Simulation summary

Ba4Mg3Zn (P4/mmm) by r2SCAN+SOC -> mean density of states in a window of roughly ±0.2 eV centred on EF 0.806 states/eV per atom
CeRuAsO (P4/nmm) by r2SCAN+SOC -> mean density of states in a window of roughly ±0.2 eV centred on EF 0.717 states/eV per atom, max. atomic spin moment ms 0.664 μ_B, magnitude of the largest atomic orbital magnetic moment 0.253 μ_B
tetragonal SnInNiPd (P4mm), constrained to the PdNiInBi lattice by r2SCAN -> mean density of states in a window of roughly ±0.2 eV centred on EF 0.400 states/eV per atom, Fermi-surface average of vF 6.632 10⁵ m/s
In2Ge (Fm-3m) by LDA (remark: doubtful) -> mean density of states in a window of roughly ±0.2 eV centred on EF 0.224 states/eV per atom, Fermi-surface average of vF 9.193 10⁵ m/s
cubic CoMoTaTi (F-43m) by TM -> mean density of states in a window of roughly ±0.2 eV centred on EF 0.553 states/eV per atom, Fermi-surface average of vF 3.131 10⁵ m/s
tetragonal Ni2LaSb2 (I4/mmm) by r2SCAN+SOC -> mean density of states in a window of roughly ±0.2 eV centred on EF 0.385 states/eV per atom
Sc2RhCu (Fm-3m) by vdW-DF3-opt1 -> mean density of states in a window of roughly ±0.2 eV centred on EF 0.650 states/eV per atom, Fermi-surface average of vF 5.264 10⁵ m/s, modulus of rigidity (Hill average) 44.03 GPa, isotropic Young's modulus in the Voigt–Reuss–Hill (VRH) scheme 118.2 GPa, elastic constant C11 171.4 GPa, elastic constant C12 101.8 GPa
monoclinic AsAl3N3Sb (Cm), constrained to the InAl3N3Sb lattice by HISS -> mean density of states in a window of roughly ±0.2 eV centred on EF 0.051 states/eV per atom
tetragonal Al2PtRh (P4/mmm) by LAK -> mean density of states in a window of roughly ±0.2 eV centred on EF 0.252 states/eV per atom, Fermi-surface average of vF 8.647 10⁵ m/s
tetragonal Pt2NpGe2 (I4/mmm) by PBEsol (remark: not the ground state) -> mean density of states in a window of roughly ±0.2 eV centred on EF 1.866 states/eV per atom, electron spin polarization in an energy window around EF 53.60 %, elastic constant C11 162.6 GPa, elastic constant C12 85.95 GPa, elastic constant C13 149.1 GPa, elastic constant C33 232.7 GPa
cubic IrFe4Ti (F-43m), parallel magnetic moments by r2SCAN -> mean density of states in a window of roughly ±0.2 eV centred on EF 0.847 states/eV per atom, electron spin polarization in an energy window around EF -58.54 %, max. atomic spin moment ms 2.692 μ_B
orthorhombic CuMnSc2Ge4 (Amm2) by v2-sregTM -> mean density of states in a window of roughly ±0.2 eV centred on EF 0.444 states/eV per atom, electron spin polarization in an energy window around EF -31.58 %, max. atomic spin moment ms 1.716 μ_B
tetragonal Mn5VTa4 (P4/mmm) by HSE06 -> mean density of states in a window of roughly ±0.2 eV centred on EF 0.182 states/eV per atom, modulus of rigidity (Hill average) 153.2 GPa, isotropic Young's modulus in the Voigt–Reuss–Hill (VRH) scheme 382.9 GPa, elastic constant C11 529.5 GPa, elastic constant C12 111.5 GPa, elastic constant C13 120.9 GPa
tetragonal Fe2B (I4/mcm), (001) biaxial strain, ε = -2.4% by TM -> mean density of states in a window of roughly ±0.2 eV centred on EF 0.676 states/eV per atom, electron spin polarization in an energy window around EF -20.65 %, max. atomic spin moment ms 1.831 μ_B; vs lab value: unstrained Fe2B (tetragonal CuAl2-type, I4/mcm): ordered moment = 1.9 μB (for Fe)
cubic Ga7Ti (Fm-3m) by OFR2 -> mean density of states in a window of roughly ±0.2 eV centred on EF 0.522 states/eV per atom
trigonal SnNbS3Se (P3m1) by vdW-DF -> mean density of states in a window of roughly ±0.2 eV centred on EF 0.402 states/eV per atom
TmMn2Ge2 (I4/mmm) by LDA+U -> mean density of states in a window of roughly ±0.2 eV centred on EF 1.155 states/eV per atom, electron spin polarization in an energy window around EF -49.88 %, max. atomic spin moment ms 1.865 μ_B; vs lab value: ordered moment = 6.63 μB (polycrystal, for Tm, 2 K, neutron powder diffraction)
LaTiO3 (Imma), on the lattice of LaGaO3 by r2SCAN -> mean density of states in a window of roughly ±0.2 eV centred on EF 0.435 states/eV per atom, modulus of rigidity (Hill average) 26.97 GPa, isotropic Young's modulus in the Voigt–Reuss–Hill (VRH) scheme 77.81 GPa, Poisson's ratio (Voigt–Reuss–Hill average) 0.443, longitudinal wave speed cL in a polycrystal 6.293 km/s, polycrystalline shear wave velocity 2.019 km/s
orthorhombic W3Ta2C2N3 (Amm2), (010) biaxial strain, ε = -4.5% by optB88-vdW (remark: doubtful: the k-mesh, or the interpolation on it, may be too coarse) -> mean density of states in a window of roughly ±0.2 eV centred on EF 0.191 states/eV per atom
orthorhombic NiRu3 (Pmm2), (001) biaxial strain, ε = -0.75% by rev-vdW-DF2 -> mean density of states in a window of roughly ±0.2 eV centred on EF 1.040 states/eV per atom, Fermi-surface average of vF 3.452 10⁵ m/s, strain energy 3.118 meV atom⁻¹, mean biaxial stress (tension positive) -4.307 GPa
orthorhombic FeTi4Zr2As2 (Amm2), constrained to the Hf4Zr2FeAs2 lattice by r2SCAN -> mean density of states in a window of roughly ±0.2 eV centred on EF 0.975 states/eV per atom
tetragonal LaAsSb (P4/nmm) by r2SCAN (remark: doubtful) -> mean density of states in a window of roughly ±0.2 eV centred on EF 0.827 states/eV per atom
MgMnRu4Ga2 (P4/mmm), at 2.5 GPa by PBEsol -> mean density of states in a window of roughly ±0.2 eV centred on EF 0.820 states/eV per atom, electron spin polarization in an energy window around EF 7.86 %, max. atomic spin moment ms 2.454 μ_B, E_MCA (positive: easy axis, negative: easy plane) 0.014 meV atom⁻¹, Ku 0.175 MJ/m³, orbital moment m_orb of the most strongly magnetic element 0.029 μ_B
tetragonal CuNi2Pt4Co (P4mm) by PBEsol+SOC -> mean density of states in a window of roughly ±0.2 eV centred on EF 1.220 states/eV per atom, max. atomic spin moment ms 1.864 μ_B, magnitude of the largest atomic orbital magnetic moment 0.065 μ_B